Compound & Space group & experimental value & Theory & Result \\
\hline
intermetallic NbBe4Al & Cmmm & - & r²SCAN & calculated band gap 0.00 eV \\
WICl2 & Cmcm & - & r²SCAN+U & density 4.74 g/cm³ \\
AuTeS & P-1 & - & r²SCAN+D4 & density 7.94 g/cm³; energy above competing phases 146 meV/atom; states at Fermi level 0.46 per eV per atom \\
Rb3Fe4(PO4)4 & P1 & - & r²SCAN & formation energy -2.15 eV/atom \\
barium platinum fluoride (BaPtF6) & R-3 & - & GGA-PBE & volume 15.3 Å³/atom \\
cubic AlF3 & - & - & r²SCAN & shear modulus 84.3 GPa; Young's modulus 210 GPa \\
CsKMnFe4O9 & Cmcm & - & r²SCANh & largest atomic moment 3.96 μB; magnetisation 0.00 T; lead of parallel spins over the best other order -204 meV per magnetic atom \\
Li2BO & P-3m1 & - & GGA-PBE & volume 7.5 Å³/atom \\
CuB6S3 & R-3 & - & HSE & calculated least direct gap 1.72 eV \\
LiClO4·H2O & P1 & - & HSE & calculated least direct gap 8.12 eV \\
sodium lanthanum osmium phosphide (NaLaOs4P4) & P4/mmm & - & r²SCAN+rVV10 & calculated band gap 0.00 eV \\
YAuO2(SeO4) & C2/m & - & HSE & calculated least direct gap 3.49 eV \\
sodium bismuth uranium oxide (Na5BiUO8) & Pmmm & - & r²SCAN & density 5.29 g/cm³; energy above competing phases 51 meV/atom; cohesive energy 4.47 eV/atom \\
Li7V2O2Cl9 & P-1 & - & r²SCAN+U+rVV10 & volume 16.6 Å³/atom \\
KCN & Imm2 & - & r²SCAN & net magnetic moment 0.00 μB/atom \\
KAlGe3O8 & P-3m1 & - & r²SCAN+rVV10 & net magnetic moment 0.00 μB/atom \\
Si2SbH7 & Pmn2_1 & - & r²SCAN+D4 & density 2.02 g/cm³; energy above competing phases 74 meV/atom \\
UB2O6 & C2/c & - & HSE & calculated band gap 4.77 eV \\
intermetallic CoNiAl2 & P4/mmm & - & r²SCAN & formation energy -0.62 eV/atom \\
sodium gold oxide (NaAuO2) & Cmcm & - & r²SCAN & density 7.13 g/cm³; energy above competing phases 51 meV/atom; cohesive energy 3.40 eV/atom \\
europium gold germanide (EuAuGe) & Imm2 & volume = 22.27 Å³/atom (diffraction) & r²SCAN & volume 22.3 Å³/atom \\
rubidium copper cobalt fluoride (RbCuCoF7) & Imma & - & r²SCAN+U & density 3.93 g/cm³; energy above competing phases 28 meV/atom \\
Pb2TeO2F4 & C2/m & - & HSE & calculated band gap 3.61 eV \\
Cs4RhSbCl12 & P4/mmm & - & r²SCAN+rVV10 & volume 29.3 Å³/atom \\